When VSCl (C2/m) is calculated with r2SCAN+rVV10 (remark: without scattering by spins), the aa component of the lattice thermal conductivity tensor at room temperature (BTE with r2SCAN force constants) is 1.99 W/m·K, the component of the lattice thermal conductivity tensor along b at room temperature (DFT-r2SCAN, BTE) is 23.71 W/m·K, the κL,c(300 K) from DFT (r2SCAN) + phonon BTE is 14.08 W/m·K, the isotopically pure average lattice thermal conductivity at room temperature (r2SCAN, BTE) is 13.32 W/m·K and the largest eigenvalue of κ_lat (r2SCAN, phonon BTE, T = 300 K) is 23.71 W/m·K. We ran r2SCAN meta-GGA on Tm4Mn4Sn7 (I4/mmm) (remark: 4f levels left out) and found that its computed bandgap is 0.0 eV. We ran r2SCAN meta-GGA on Nd3NiTe (P21/m) and found that its volumetric mass density is 7.15 g/cm³, its signed distance to the hull of all other phases (positive above) is 31 meV atom⁻¹ and its DOS(EF) is 0.94 per eV per atom. We ran r2SCAN meta-GGA on Li2SrNb2O7 (Cmcm) and found that its optical dielectric constant calculated with r2SCAN is 4.72. When Ni3ZnSi2 (P1) is calculated with r2SCAN meta-GGA, the volumetric mass density is 7.30 g/cm³, the signed distance to the hull of all other phases (positive above) is 16 meV atom⁻¹, the cohesive energy is 4.56 eV atom⁻¹ and the DOS(EF) is 0.32 per eV per atom. We ran r2SCAN meta-GGA on Ca9Bi3N2 (P-3m1) and found that its width of the photon-energy interval showing hyperbolic behaviour is 0.00 eV, its chroma C* is 19, its CIELAB L* is 56, its red–green coordinate a* is -1, its color coordinate b* is -19 and its minimum ħω_p over polarizations is 1.90 eV. When GdZnSi3 (I4mm) is calculated with r2SCAN+rVV10, with independent particles, the imaginary part of the film's refractive index at 193 nm is 2.35 and the n (film, λ = 193 nm) is 0.88. When La3FeO6 (Cmc21) is calculated with a learned potential, Reuss's bound at 300 K, on a structure that the potential relaxed and DFT didn't, the MLIP-predicted bulk modulus (Reuss average) at room temperature is 122.3 GPa. We ran HSE06, without spin-orbit coupling on Er3ScS6 (P21/m) (remark: 4f levels left out) and found that its computed absorber energy bandgap (Eg) in the photodiode is 1.78 eV. In experiments on FeVO4 (P-1), the formation enthalpy is -277.72 kcal/mol (298 K). When CrVO4-type iron(III) vanadate is calculated with r2SCAN meta-GGA, the formation energy per atom is -2.2 eV atom⁻¹. When Nd4O4Se3 (Amm2) is measured, the band gap is 1.9 eV (powder, diffuse reflectance). When Nd4O4Se3 (Amm2) is calculated with r2SCAN+rVV10 (remark: 4f levels left out), the computed minimum direct band gap is 1.72 eV. When ZnAs (Pbca) is measured, the thermal conductivity is 2 W/(m K) (295 K, total conductivity measured at 2-400 K). When orthorhombic zinc monoarsenide is calculated with Slack's formula on r2SCAN's elastic constants, the κL (Slack, 300 K) is 5.37 W/m·K. When ScZrN2 (P4/mmm) is calculated with r2SCAN meta-GGA, the r2SCAN resistivity of a square wire of width 8 nm at room temperature, including any spin-orbit correction is 19.8 uOhm cm, the τ_Drude (300 K, r2SCAN, SOC-corrected where applicable) is 10.3 fs, the r2SCAN Ziman electron-phonon resistivity at 77 K, SOC-corrected where applicable is 0.56 uOhm cm, the r²SCAN intraband plasma frequency with spin-orbit coupling correction, if any is 6.65 eV, the relative increase in electron-phonon resistivity with temperature at room temperature in r²SCAN (spin-orbit correction included, if any) is 0.482 % per K and the resistivity along the most resistive direction divided by that along the least resistive (r²SCAN, any spin-orbit correction included) is 1.09. We ran Meep, on r2SCAN+U with the gap of HSE06 on ScV2O6 (Cm) and found that its WGP ER (λ = 248 nm) is 10.6 dB and its pass-axis transmittance of the wire grid at 248 nm is 69 %. When a (001) slab of SrNi2(PO4)2·2H2O (C2/m) is calculated with r2SCAN+U, the E_vac − E_VBM is 6.9 eV. When CaNb3O6 (Immm) is calculated with PBEsol+U (remark: relaxed again into space group Imm2; without LO-TO splitting), the highest optical phonon frequency at Γ is 671 1/cm.